Simulation summary

orthorhombic NaMgF₃ (sodium magnesium fluoride) [Pnma] / r²SCAN+D4 / polycrystalline shear modulus G 47.3 GPa / E (polycrystalline average) 118 GPa / orientation-averaged Poisson's ratio 0.251 / single-crystal elastic constant C11 151 GPa / single-crystal elastic constant C12 45.0 GPa / single-crystal elastic constant C13 56.4 GPa; vs lab value: shear modulus = 46.7 GPa (orthorhombic perovskite, single crystal, 298 K, isotropic average)
HgIn2S4 [Fd-3m] / r²SCAN+rVV10 / heat of formation -0.65 eV atom⁻¹
LiSrAl3N4 [P-1] / r²SCAN+D3 / cell parameter a 5.811 Å / lattice parameter b 7.439 Å / c 9.876 Å / interaxial angle alpha 83.57 ° / lattice angle β 76.81 ° / unit-cell parameter γ 79.57 °
zinc blende boron phosphide / revPBE+D3 / optical permittivity ε_opt 9.14; vs lab value: electronic permittivity = 8.2 (zinc-blende)
double perovskite cesium sodium iron chloride [Fm3̄m] / r²SCANh / calculated VBM–CBM gap 2.79 eV; vs lab value: band gap = 2.48 eV (cubic ordered double perovskite, single crystal, 90 K, optical absorption)
A15 trichromium silicide / rVV10 / heat of formation -0.28 eV atom⁻¹; vs lab value: formation enthalpy = -30 kcal/mol, or -0.325 eV/atom (298 K)
orthorhombic Tl₃PS₄ (thallium tetrathiophosphate) [Pnma] / vdW-DF2 / heat of formation -0.52 eV atom⁻¹
3R-LaCuO₂ / LAK (remark: without LO-TO splitting) / top zone-centre optical mode 628 1/cm; vs lab value: highest zone-centre phonon = 652 cm⁻¹ (3-layer polytype, powder, Raman)
FeSi-type PdGa / B3LYP / heat of formation -0.67 eV atom⁻¹; vs lab value: formation enthalpy = -0.7421 eV/atom (powder, direct synthesis calorimetry)
monoclinic gallium telluride, structure relaxed with r2SCAN+rVV10 / LC-ωPBE / calculated VBM–CBM gap 5.87 eV; vs lab value: band gap = 1.8 eV (0 K)
Pb [Fm-3m] / HSE06 hybrid DFT / single-crystal elastic constant C33 54.4 GPa / single-crystal elastic constant C44 19.7 GPa / single-crystal elastic constant C66 19.7 GPa; vs lab value: C44 = 14.4 GPa (fcc, single crystal, 298 K)
cubic Eu (europium) [Im3̄m] / r²SCAN+D3 / volume per atom 41.9 Å³/atom